BaPtSi$_{3}$ (space group I4mm), (100) face, 8.8 Å thick film / DFT (PBE) / density of electronic states g(E) within roughly 0.2 eV on either side of the Fermi level: 0.417 states/eV per atom
InAlPSb (space group R3m), (11-20) surface, 10.8 Å film / PBE+D3(BJ) (remark: doubtful: it includes the strain energy of another functional's geometry) / surface formation energy: 0.75 J m⁻²
In$_{5}$P$_{2}$As$_{2}$Sb (space group I-4m2), (100) face, 4.3 Å thick film / DFT (PBE) / VBM depth below vacuum: 4.74 eV
K$_{4}$Pb$_{2}$P$_{2}$BrCl (space group Immm) / PW91 (remark: doubtful: the k-mesh, or the interpolation on it, may be too coarse) / max. Γ phonon freq. (computed cell): 280.8 1/cm
Ni2GeSi (space group P21), (100) surface, 9.3 Å film / DFT (PBE) / calculated electronic band gap: 0.00 eV
TaW$_{2}$MoN$_{4}$ (space group P3m1), (11-20) face, 7.2 Å thick film / DFT (PBE) / surface formation energy: 2.40 J m⁻²
CdSbSe3, neutral Sb vacancy in a sheet, 30-atom cell, from the pure elements / DFT (PBE) (remark: doubtful: it includes the strain energy of another functional's geometry) / formation energy E$_{f}$: 1.55 eV
rutile zinc fluoride / PBEsol+D3 / calculated minimum vertical band gap: 3.877 eV [observed: band gap = 7.0 eV]
MgCdSSe (space group P3m1), (11-20) face, 6.2 Å thick film / PBE0@PBE / VBM depth below vacuum: 6.97 eV
Fe2Co, (001) film, about 12 Å thick ({110} on the underlying cubic axes) / DFT (PBE) / net spin moment: 2.34 μB per atom
Na$_{2}$CuTiS$_{4}$ (space group P-6m2) / DFT (PBEsol) / bulk modulus B$_{0}$: 44 GPa
SnGe$_{2}$Si$_{3}$N$_{8}$ (space group Pm) / DFT-LDA / Sn$_{3}$Si$_{3}$N$_{8}$–Ge$_{3}$Si$_{3}$N$_{8}$ mixing energy (Pm endmembers as reference): 36.07 meV per atom
InGaSSe (space group P-3m1) / PBE+D3(BJ) / enthalpy of formation: -0.55 eV/atom
HfMoN$_{2}$ (space group P-6m2), (11-20) face, 8.9 Å thick film / DFT (PBEsol) / surface formation energy: 1.70 J m⁻²
WMoC$_{2}$ (space group P-3m1), (10-10) face, 7.6 Å thick film / DFT (PBEsol) (remark: doubtful: it includes the strain energy of another functional's geometry) / surface formation energy: 2.70 J m⁻²
TaTi (space group Pm-3m), (110) surface, 4.6 Å film / rev-vdW-DF2 / calculated electronic band gap: 0.00 eV
HfTa$_{2}$Nb$_{2}$C$_{5}$ (space group Cm), B on the C site (next to 3 Nb and 3 Ta), 1/15 substitution / r²SCAN+SOC (remark: doubtful: it includes the strain energy of another functional's geometry) / substitution energy E$_{sub}$: 0.08 eV
Al$_{4}$AsP$_{3}$ (space group Pm) / DFT (PBE) / enthalpy of formation: -0.31 eV/atom
PTaC$_{2}$ (space group R3m), (11-20) face, 9.1 Å thick film / DFT (PBEsol) (remark: doubtful: the cells may differ in a second way, such as a distortion that only some of them made, so their differences needn't come from the stated change) / mean nearest-neighbor separation: 1.872 Å / shortest interatomic distance: 1.757 Å
Li$_{4}$Cl$_{3}$Br (space group C2/m), neutral Li vacancy (next to 1 Br and 5 Cl), 32-atom supercell under +3% (001) biaxial strain ({311} of the parent cubic lattice) / DFT (PBEsol) (remark: doubtful: the moment doesn't fit the electron count, so bands are partly filled on this k-mesh) / net spin magnetic moment per cell: 0.631 μB / maximum local spin moment: 0.111 μB
Ti7C2N5 (space group C2/m) / RPBE / calculated electronic band gap: 0.00 eV
tetragonal hafnium oxide / optB88-vdW / average electron effective mass: 0.90 m_0
Al$_{6}$Ga$_{2}$P$_{7}$Sb (space group Cm) / DFT-LDA (remark: doubtful: it includes the strain energy of another functional's geometry) / enthalpy of formation: -0.46 eV/atom
WMoS$_{2}$Te$_{2}$ (space group Cm), freestanding sheet, 1L / DFT (PBEsol) (remark: doubtful) / CBM depth below vacuum: 3.28 eV
face-centered cubic aluminum, (111) face, 14.0 Å thick film / DFT (PBEsol) / electron work function: 4.07 eV [observed: work function = 4.24 eV (fcc, (111) face)]
Mg$_{2}$SSe (space group P3m1), (11-20) face, 12.5 Å thick film / HSE06@PBE / VBM depth below vacuum: 6.98 eV
GaPO4 (space group I-4), (100) surface, 7.4 Å film / DFT (PBEsol) / CBM depth below vacuum: 5.40 eV
wurtzite cadmium telluride (space group P6$_{3}$mc) / DFT (PBE) / cell parameter a: 4.680 Å / cell parameter along the c axis: 7.674 Å / ρ: 5.475 g/cm^3 / mean nearest-neighbor separation: 2.869 Å / shortest interatomic distance: 2.869 Å [observed: a = 4.57, c = 7.47 Å, density = 5.9 g/cm³ (wurtzite, 300 K)]
spinel MnCr2S4 (space group Fd-3m), neutral Mn vacancy, 28-atom cell, from the pure elements / SevenNet-0 (machine-learned potential) (remark: not the ground state) / formation energy E$_{f}$: 1.21 eV
BiSbSeTe$_{2}$ (space group C2/m), freestanding sheet, 1L / PBE+D3(BJ) / cleavage energy: 0.43 J m⁻²
PtNi$_{3}$ (space group C2/m), (001) face, 8.5 Å thick film / DFT-LDA (remark: doubtful: it includes the strain energy of another functional's geometry) / surface formation energy: 2.67 J m⁻²
Na (space group Pm-3n) / DFT (PBE) / ρ: 1.020 g/cm^3 [observed: Na (Im-3m): density = 971 kg/m³ (293 K)]